Calculated properties

* PtGaS (P21), (001) surface, 8.4 Å film: HSE06 E_vac − EF 5.08 eV
* K2ThAu2Te4 (C2/m), (010) surface plane, film thickness 9.1 Å: HSE06 calculated energy gap 1.55 eV
* Hf5Rh4Cu (P4/mmm): r2SCAN near-Fermi-level density of states (DOS, window half-width ≈ 0.2 eV) 0.722 states/eV per atom
* Mg3Y3CuSi2 (P-62m), neutral Cu-on-Y antisite, 27-atom cell: PBEsol near-Fermi-level density of states (DOS, window half-width ≈ 0.4 eV) 0.376 states/eV per atom
* SbSe2 (R-3m), 2D form, number of layers: 1: LDA cleaving energy 0.28 J/m2
* Tl2Hg3Se4 (C2/c), substitutional In impurity at the Tl site, substitution level 1/8: r2SCAN+D3(BJ)+SOC (remark: doubtful: it includes the strain energy of another functional's geometry) substitution energy E_sub 0.14 eV
* MoNi7 (P-6m2): PBEsol near-Fermi-level density of states (DOS, window half-width ≈ 0.4 eV) 1.440 states/eV per atom
* ZrNiCuSi2 (I-4m2), (100) surface, 7.4 Å film: LDA (remark: doubtful: it includes the strain energy of another functional's geometry) surface energy per unit area 2.43 J/m2
* MgSiO3 post-perovskite (Cmcm), (110) surface plane, film thickness 7.7 Å: r2SCAN+rVV10 E_vac − E_VBM 6.33 eV
* Au4InSnSb2 (I4/mmm), (100) surface, 11.3 Å film: optB88-vdW (remark: doubtful) near-Fermi-level density of states (DOS, window half-width ≈ 0.2 eV) 0.431 states/eV per atom
* Mn2SnS6 (C2/m), sheet, 2 layers: LDA E_vac − E_VBM 6.33 eV
* Hf4C2AsTe (P-6m2), substitutional Zr impurity at the Hf site (site 1 of 2), substitution level 1/16: r2SCAN near-Fermi-level density of states (DOS, window half-width ≈ 0.4 eV) 0.295 states/eV per atom
* TiCu2Ge (P4/mmm), neutral interstitial B, simulation box of 32 atoms: r2SCAN near-Fermi-level density of states (DOS, window half-width ≈ 0.4 eV) 0.462 states/eV per atom
* Pb4SSe3 (P4/mmm): HSE06 calculated largest Eg near the Fermi energy 0.828 eV, calculated energy gap between occupied and unoccupied states 0.828 eV
* SrMg8Zn4 (I4/mmm): r2SCAN near-Fermi-level density of states (DOS, window half-width ≈ 0.4 eV) 0.376 states/eV per atom
* Hf2SnS5Se (Cm), sheet, 2 layers: TPSS (remark: doubtful) E_vac − E_VBM 6.33 eV
* RbAgO2 (C2/c), (100) surface plane, film thickness 13.1 Å: HSE06 CBM depth below vacuum 2.80 eV
* Ti2Nb2NiCu3 (Pmm2): r2SCAN-L near-Fermi-level density of states (DOS, window half-width ≈ 0.4 eV) 0.625 states/eV per atom
* Cr3W4CN6 (P3m1): r2SCAN near-Fermi-level density of states (DOS, window half-width ≈ 0.4 eV) 0.654 states/eV per atom, VRH shear modulus G 203.9 GPa, modulus of elasticity (Hill average) 517.9 GPa, c11 682.6 GPa, c12 184.7 GPa, c13 206.8 GPa
* V3TaNb2C6 (P-1): r2SCAN lattice constant a 3.068 Å, b 5.261 Å, lattice parameter c 8.086 Å
* Ta3Re3S11Cl (P1), middle impurity pair: rMS-RPBEl near-Fermi-level density of states (DOS, window half-width ≈ 0.4 eV) 0.272 states/eV per atom
* YGa5Al (P4/mmm): r2SCAN enthalpy of formation -0.25 eV per atom
* Y2V2O7 (C2/m), (110) surface, 5.3 Å film: HISS net magnetization 0.18 Bohr magnetons per atom
* ZrTa4C5 (I4/mmm), neutral Zr vacancy, 50-site supercell, all Δμ = 0 relative to the elemental phases: PBEsol formation energy 6.10 eV
* Ag2SnSe2Te (Cmc21): r2SCAN (remark: doubtful: the gap is so narrow that the bands may be inverted) electron effective mass m* 0.05 m₀
* CsGeTaS5 (P-1), (100) surface plane, film thickness 13.2 Å: HSE06 surface energy per unit area 0.19 J/m2
* Ca2Pd6Sb (C2/m): r2SCAN+rVV10 volume per atom 18.8 Å³ per atom
* Pt3Ni (R-3m): PBEsol net magnetization 0.31 Bohr magnetons per atom
* Cs2TiClBr5 (I4mm), (100) surface plane, film thickness 11.2 Å: PBEsol E_vac − E_VBM 6.26 eV
* RbBeCl3 (Cmc2_1): HSE12s calculated Eg^dir 6.783 eV
* Au2AgZn4 (R-3m), (0001) surface plane, film thickness 13.8 Å: r2SCAN mean nearest-neighbour distance 2.591 Å, slab thickness between the outermost nuclei 11.97 Å, separation of the closest pair of atoms 2.550 Å
* L21 MgNi2Sb: MACE-MPA-0 (machine-learned potential) volume per atom 14.9 Å³ per atom; vs measured: volume = 13.84 Å³/atom (diffraction)